crystal  space group  case  method  remark  result  measured
barium tin telluride Ba2SnTe3  P-3m1  -  DFT-PBEsol  doubtful  directionally averaged hole effective mass (harmonic mean) 0.614 mₑ  -
USiS  P4/nmm  -  DFT (r2SCAN)  -  net magnetization 0.75 μB per atom  -
InF3  R-3c  -1.5% biaxial strain in the (0001) plane  optB88-vdW  -  E_strain 1.173 meV atom⁻¹; mean in-plane stress (negative in compression) -0.899 GPa  -
calcium titanium oxide Ca2TiO4  P4_122  -  hybrid DFT (HSE06)  -  computed Eg 4.95 eV  -
Se2I  C2/m  -  DFT (LDA)  -  atomic volume 29.1 Å³ per atom  -
Hf3Ni3Ge2Si  P-62m  +3.6% biaxial strain in the (10-10) plane, other dimensions held  DFT (r2SCAN)  -  DOS within ~0.2 eV of EF 0.476 states/eV per atom; mean in-plane stress (negative in compression) 12.05 GPa  -
calcium mercury germanide CaHgGe  P4/nmm  -  DFT-PBEsol  -  atomic volume 23.5 Å³ per atom  -
hafnium tin sulfide HfSnS4  P-3m1  -  r2SCAN+rVV10  -  computed minimum vertical band gap 2.013 eV  -
Rh6IrPt intermetallic  P4/mmm  -  TM  -  DOS within ~0.2 eV of EF 1.286 states/eV per atom  -
NbCo intermetallic  P2/m  -  BEEF-vdW  -  DOS within ~0.2 eV of EF 1.194 states/eV per atom  -
Sc3Sb2Se  Immm  -  r2SCAN+SOC  -  atomic volume 23.8 Å³ per atom  -
Sc5Fe4Cu  P4/mmm  -  PBEsol+DMFT  -  long-time d-shell moment in the paramagnet (maximum over sites) 0.911 Bohr magnetons; maximum instantaneous local moment of a d shell 1.905 Bohr magnetons; m*/m_band 1.695  -
gold copper tin telluride Au2CuSnTe4  I-42m  -  DFT (r2SCAN)  -  a-axis lattice constant 6.176 Å; unit-cell edge length c 12.71 Å; theoretical density 7.443 g/cm³; avg. NN distance rNN 2.635 Å  -
Sr2ZrHfO6  C2/m  -  DFT-PBEsol  doubtful  directionally averaged hole effective mass (harmonic mean) 2.287 mₑ  -
ordered BaCaZnAs0.5P0.5Bi  Cm  at 4.5 GPa  hybrid DFT (HSE06)  -  computed minimum vertical band gap 0.887 eV  -
ZrTeSe4  C2/m  -  GW (G0W0@HSE06)  -  computed Eg 1.07 eV  -
CsPbGeO3F  P-6m2  -  DFT (r2SCAN)  doubtful  electron effective mass m* 0.87 mₑ  -
Ge6SnSi3C6  Pm  -1% biaxial strain in the (001) plane  r2SCAN0  -  computed minimum vertical band gap 1.701 eV  -
Ag3Zn intermetallic  Fm-3m  -  rMGGAC  -  computed Eg 0.00 eV  -
La2Ni4ZnAl3 intermetallic  P-4m2  -  DFT (r2SCAN)  -  theoretical density 6.250 g/cm³; avg. NN distance rNN 2.586 Å; a-axis lattice constant 4.231 Å; unit-cell edge length c 9.780 Å; avg. 1NN shell distance (Al site) 2.429 Å  -
TaP  I41md  +2% uniaxial strain along [001], other dimensions held  r2SCAN+rVV10  -  E_strain 5.723 meV atom⁻¹; uniaxial stress (tension positive) 5.978 GPa  -
CoNi2In3  P-3m1  -  DFT-PBEsol  -  E_f -0.05 eV atom⁻¹  -
potassium copper sulfide KCu3S2  R-3m  -  hybrid DFT (HSE06)  -  computed Eg 1.17 eV  KCu3S2 (C2/m): band gap 1.46 eV (powder, UV-vis absorption)
Si5Ge3Sn2  Cm  -  DFT (r2SCAN)  -  directionally averaged hole effective mass (harmonic mean) 0.149 mₑ  -